First-principles data

According to LDA+SOC, Hf3RhCo2Al3 (space group #189) has a calculated E_g of 0.0 eV.

According to HISS, InNbO4 (space group P2/c) has a calculated E_g of 5.7 eV.

According to PBEsol+DMFT, W2VTe4Se2 (space group #156) has a calculated E_g of 0.0 eV.

At the HSE level, Ta2Nb2VN5 (space group P-6m2) shows a calculated E_g of 0.0 eV.

According to HSE06+D3(BJ), MoW3SSe7 (space group #156) has a calculated E_g of 1.3 eV.

At the LDA level, Sr4Cu6AlGa (space group #42) shows a calculated E_g of 0.0 eV.

According to HSE, CsNa2SbSe4 (space group I-42m) (+0.8% uniaxial strain along [100]) has a calculated E_g of 2.7 eV.

At the HSE level, Ba3Zn2Sn4 (space group C2/m) (-1% biaxial strain in the (001) plane) shows a calculated E_g of 0.0 eV.

According to HSE, Ru2CuAl4 (space group I4/mmm) has a calculated E_g of 0.0 eV.

According to HSEsol, GdLi2Au3 (space group P4/mmm) has a calculated E_g of 0.0 eV.

According to HSE, Pb2Sb2S3Po2 (space group #164) has a calculated E_g of 0.3 eV.

According to vdW-DF3-opt2, C16H28N2O2Hg (space group C2) has a calculated E_g of 2.6 eV.

At the PBE0 level, α-trilithium nitride shows a calculated E_g of 2.7 eV. Experimentally, it has a band gap of 2.18 eV (hexagonal alpha-Li3N, single crystal, optical measurement).

At the HSE level, FePt4Zn (space group #123) (-3% biaxial strain in the (001) plane) shows a calculated E_g of 0.0 eV.

According to GGA-PBEsol, HfZrSiO6 (space group I4mm) has a calculated E_g of 0.6 eV.

According to GGA-PBEsol, Sc4Bi2SeS (space group #119) has a calculated E_g of 0.0 eV.

According to PBEsol+D3, orthorhombic silicon(IV) sulfide (remark: doubtful: it relaxed to a cell whose proportions differ from the given one's by over 8%) has a calculated E_g of 2.4 eV.

At the r2SCANh level, BaCu3InS4 (space group Ama2) shows a calculated E_g of 1.9 eV. Measurements on it find a band gap of 2.02 eV (UV-vis diffuse reflectance).

According to r2SCAN0, rock-salt BaS (space group Fm-3m) (+0.8% biaxial strain in the (111) plane) has a calculated E_g of 4.0 eV. Measurements on unstrained BaS (rock salt, Fm-3m) find a band gap of 3.78 eV (indirect).

According to HSE06+D3(BJ), TaVS4 (space group #12) (remark: doubtful) has a calculated E_g of 0.3 eV.

According to HSE, Ba3ZrTi2O9 (space group #38) (at 6 GPa) has a calculated E_g of 3.6 eV.

At the rev-vdW-DF2 level, ZrNiAs (space group #63) (-1.6% biaxial strain in the (001) plane) shows a calculated E_g of 0.0 eV.

At the mTASK level, YV4Cu3O12 (space group #204) shows a calculated E_g of 0.0 eV.

At the r²SCAN level, MgLaYO4 (space group #39) (on the lattice of MgLaScO4) shows a calculated E_g of 4.5 eV.

According to GGA-PBEsol, PtCu2 (space group C2/m) (at 16 GPa) has a calculated E_g of 0.0 eV.

At the TPSS level, AsS2 (space group C2/m) shows a calculated E_g of 1.1 eV.

At the mTASK level, CS2 (space group P42/mnm) shows a calculated E_g of 4.2 eV.

At the HSE level, Hf2TiMo9 (space group #71) shows a calculated E_g of 0.0 eV.

According to HISS, 2H-niobium(IV) sulfide (space group #194) (started as trigonal prismatic (2H)) has a calculated E_g of 0.0 eV. Experiment gives it a band gap of 0 eV (a metal, no gap).

At the vdW-DF2 level, Cu3AsS3Se (space group #38) shows a calculated E_g of 0.0 eV.

At the GW (G0W0@HSE06) level, MgGaF5 (space group C2/c) (-3.6% biaxial strain in the (100) plane) shows a calculated E_g of 10.9 eV.

At the r2SCANh level, In3Al3Sb4As2 (space group P3m1) shows a calculated E_g of 0.2 eV.